formula, space group, case, measured, theory, remark, mean atomic volume [Å^3/atom]
InB3N2P2, Pmm2, +3% biaxial strain in the (010) plane, -, r²SCAN+rVV10, -, 14.9
Al2TaNbO8, Pnc2, at 12 GPa, -, DFT (r2SCAN), -, 9.6
Zn5CdGeO8, Immm, -, -, hybrid DFT (HSE06), -, 10.9
ZrRuCoAl, F-43m, -, -, HISS, doubtful: the cell isn't fully relaxed, 14.3
ScCrW4, Cm, -, -, DFT (PBEsol), -, 15.5
Mn2Co3Si, P-3m1, -, -, DFT (r2SCAN), -, 11.1
MgBe4SSe4, R3m, +2% biaxial strain in the (10-10) plane, -, DFT (PBEsol), -, 18.5
MgZr2ScRu2, I4mm, -, -, PET-OMAD-S (machine-learned potential), -, 18.3
AlCrRh4Ga2, P4/mmm, at 12 GPa, -, MACE-MPA-0 (machine-learned potential), -, 13.2
Ti3NiS6, R-3, -, volume 16.95 Å³/atom (diffraction), AM05, -, 16.2
chalcopyrite MgSiP2, I-42d, +1% uniaxial strain along [100], unstrained MgSiP2 (I-42d): volume 20.65 Å³/atom (diffraction), hybrid DFT (HSE06), -, 20.8
C4Cl4S3, P-1, -1.5% biaxial strain in the (001) plane, "unstrained C4Cl4S3 (P-1): volume 21.18 Å³/atom (180 K, diffraction)", MACE-MPA-0+D3(BJ) (machine-learned potential), doubtful: it relaxed to a cell whose proportions differ from the given one's by over 8%, 22.1
InGa5AsP5, P3m1, -, -, PET-MAD-S 1.6 (machine-learned potential), -, 21.5
C2N2O6S2, C2/c, at 3 GPa, -, r²SCAN+D3(BJ)-ATM, -, 11.3
Te2Se, R3m, -2.4% biaxial strain in the (0001) plane, -, PET-OMat-S+D3(BJ) (machine-learned potential), -, 28.5
Ti2MoPd, P4/mmm, -, -, optB88-vdW, -, 15.8
CuIn3Sb2Se2, P-4m2, -, -, DFT (r2SCAN), -, 29.7
Ga2SeTe2, Imm2, +2.25% uniaxial strain along [100], -, hybrid DFT (HSE06), -, 30.8
Fe3Ir2PdNi6, Pmm2, -, -, hybrid DFT (HSE06), doubtful, 12.3
C38H52N2O2, P-1, -, -, r²SCAN+D3(BJ), -, 8.4
ZnAl2B6, P6/mmm, -, -, DFT (PBEsol), -, 8.6
USbSe, P4/nmm, -, volume 25.20 Å³/atom (diffraction), MACE-MPA-0 (machine-learned potential), -, 24.9
Zn5SnS5Se, Pm, -, -, PET-OMat-S (machine-learned potential), -, 22.5
LaPt4CuGa2, C2/m, -0.75% biaxial strain in the (001) plane, -, DFT (r2SCAN), -, 17.3
HfZr2Ru4Ge4, Immm, -, -, DFT (r2SCAN), -, 16.4
POCl3, Pmn21, -, -, r²SCAN+D3(BJ), -, 27.5
Hg3Zn3Se4Te2, P3m1, -3% uniaxial strain along [0001], -, MACE-MPA-0+D3(BJ) (machine-learned potential), -, 27.6
HfTaC2, R-3m, -3% biaxial strain in the (10-10) plane, -, DFT (PBEsol), -, 11.0
TaNbI6Br2, C2, -, -, HSE06+D3, -, 36.0
Li4Sr4Bi3Sb, I4mm, +1.5% uniaxial strain along [100], -, DFT (r2SCAN), -, 29.2
Fe3Ni, P2/m, -, -, MEAM (force field), -, 11.6
TaMo4Se10, P1, at 1.5 GPa, -, rev-vdW-DF2, -, 19.9